BaB6 (space group Pm-3m) by PET-OMAD-S (machine-learned potential) -> volume 10.9 Å³/atom [expt.: volume = 11.11 Å³/atom (diffraction)]